CeAs (Fm-3m): calculated and measured properties

Volume. Calculations give 26.83 Å³/atom with DFT (PBE), 28.23 Å³/atom with DFT (r2SCAN), 27.74 Å³/atom with r²SCAN+rVV10 and 28.73 Å³/atom with r²SCAN+U. In the lab it is 27.82 Å³/atom (diffraction).

Formation energy. Calculations give -1.752 eV/atom with DFT (r2SCAN), -1.717 eV/atom with r²SCAN+rVV10 and -1.426 eV/atom with DFT (PBE). In the lab it is -68.9 kcal/mol, or -1.49 eV/atom (formation enthalpy, NaCl structure).

Cohesive energy. Calculations give 5.17 eV/atom with DFT (r2SCAN), 5.42 eV/atom with r²SCAN+rVV10 and 5.1 eV/atom with DFT (PBE). Measurements give 247 kcal/mol, or 5.36 eV per atom (six-coordinate structure).

Lattice constant a. Calculations give 5.879 Å with DFT (PBEsol). In the lab it is 6.06 Å (NaCl type (B1)) and 6.082 Å (B1).